hexagonal NbWSe2Te2 (space group P-6m2), -1.5% uniaxial strain along [11-20]
functional: LDA
density of states within about 0.2 eV of the Fermi level: 0.540 states/eV per atom
energy relative to the unstrained cell: 2.393 meV/atom
uniaxial stress, positive in tension: -2.040 GPa

Al2Mo (space group Fm-3m)
functional: EAM (force field)
remark: without LO-TO splitting
highest zone-center phonon: 178 cm⁻¹

MnNiTe2 (space group R-3m)
functional: PBEsol
lattice constant a: 3.799 Å
lattice constant c: 18.97 Å
density: 7.746 g/cm³
mean distance to the nearest neighbour: 2.672 Å

trigonal SnGe2S3 (space group P3m1)
functional: PBEsol
volume: 20.6 Å³ per atom

MgHfO3 (space group C2/m)
functional: MACE-MPA-0 (machine-learned potential)
volume: 12.8 Å³ per atom

monoclinic Hf3Zr3N4O6 (space group Cm), +3% uniaxial strain along [010], other dimensions held
functional: r2SCAN
energy relative to the unstrained cell: 11.77 meV/atom
uniaxial stress, positive in tension: 8.993 GPa

monoclinic ordered Ge0.5Si2.5N4 (space group Pm), +1.2% biaxial strain in the (010) plane
functional: HSE06@PBE
calculated smallest direct gap: 5.438 eV

rhombohedral InGaAl2O6 (space group R3)
functional: PBEsol
electron effective mass: 0.29 electron masses

monoclinic ordered InSe0.5S0.5 (space group Pm)
functional: LDA
calculated band gap: 0.26 eV

B8 aluminum phosphide, +1% biaxial strain in the (0001) plane
functional: PET-OMat-S (machine-learned potential)
volume: 16.4 Å³ per atom

tetragonal Mo2Pt2Cu (space group I4mm)
functional: r2SCAN
formation energy: -0.18 eV per atom

hexagonal TaInS2 (space group P-6m2)
functional: TPSS
density of states within about 0.2 eV of the Fermi level: 0.370 states/eV per atom
mean Fermi velocity: 4.974 10⁵ m/s

orthorhombic zinc silicon nitride (space group Pna21)
functional: PET-MAD-S 1.6 (machine-learned potential)
formation energy: -1.00 eV per atom

cubic lanthanum ferrite (LaFeO3) (space group Pm-3m)
functional: LDA
density of states within about 0.2 eV of the Fermi level: 0.513 states/eV per atom
spin polarisation near the Fermi level: -66.42 %
largest spin moment on one atom: 2.202 μB
experimental value: LaFeO3 (Pnma): ordered moment 3.77 μB (powder, for Fe, time-of-flight neutron diffraction)

monoclinic ordered Cd0.5Hg0.5Br2 (space group C2/m)
functional: PBE+D3(BJ)
calculated band gap: 1.78 eV

trigonal ordered Si0.5Ge0.25Sn0.25 (space group P3m1), -2.25% uniaxial strain along [1-100]
functional: PBE
density of states within about 0.2 eV of the Fermi level: 0.124 states/eV per atom

monoclinic W2MoSi6 (space group C2/m)
functional: PBEsol
elastic Debye temperature: 654.4 K

hexagonal-diamond Ge (space group P63/mmc)
functional: r2SCANh
calculated smallest direct gap: 0.495 eV

cubic K3W4O12 (space group Im-3m), at 8 GPa
functional: LDA
density of states within about 0.4 eV of the Fermi level: 0.163 states/eV per atom

Fe5Co3Pt2 (space group R-3m)
functional: r2SCAN
density of states within about 0.2 eV of the Fermi level: 0.884 states/eV per atom
spin polarisation near the Fermi level: -68.65 %
largest spin moment on one atom: 3.167 μB

tetragonal RhNi2AgAl4 (space group P4/mmm)
functional: PET-OMat-S (machine-learned potential)
shear modulus (Hill average): 46.21 GPa
Young's modulus (Hill average): 125.4 GPa
elastic constant C11: 238.4 GPa
elastic constant C12: 68.53 GPa
elastic constant C13: 133.6 GPa
elastic constant C33: 165.2 GPa

rock salt lead telluride (space group Fm-3m)
functional: PBE
calculated smallest direct gap: 0.704 eV
experimental value: smallest direct gap 0.32 eV (rocksalt, 300 K, direct)

orthorhombic TiFePtNi (space group Pmmm), on the lattice of MnFePtNi
functional: LDA
density of states within about 0.2 eV of the Fermi level: 0.713 states/eV per atom
mean Fermi velocity: 2.861 10⁵ m/s
spin polarisation near the Fermi level: -38.86 %
largest spin moment on one atom: 1.483 μB

orthorhombic CsRbSiBrI5 (space group Imm2)
functional: PBEsol
density: 4.612 g/cm³
mean distance to the nearest neighbour: 2.890 Å
lattice constant a: 7.887 Å
lattice constant b: 7.928 Å
lattice constant c: 11.07 Å
mean distance from the Si site to its 6 nearest neighbours: 2.626 Å

rhombohedral Ga5AlN6 (space group R3), -1.6% biaxial strain in the (0001) plane
functional: GFN1-xTB (tight binding)
volume: 12.5 Å³ per atom

SnWO5 (space group I4mm)
functional: vdW-DF
calculated smallest direct gap: 1.683 eV

CaWO3 (space group Pm-3m)
functional: LDA
density of states within about 0.2 eV of the Fermi level: 0.327 states/eV per atom

D03 Fe3Ni, at 3 GPa
functional: LDA
magnetic moment: 2.08 μB per atom

monoclinic CoNi3B2 (space group C2), -3.6% biaxial strain in the (100) plane, other dimensions held
functional: PBE
calculated band gap: 0.00 eV

orthorhombic ScPb2BiO6 (space group Amm2)
functional: MACE-MPA-0 (machine-learned potential)
volume: 15.4 Å³ per atom

TaMoTe4 (space group P-6m2)
functional: LDA
density of states within about 0.2 eV of the Fermi level: 0.544 states/eV per atom

H4FeO2Cl2 (space group C2/m)
functional: PBE
largest spin moment on one atom: 3.685 μB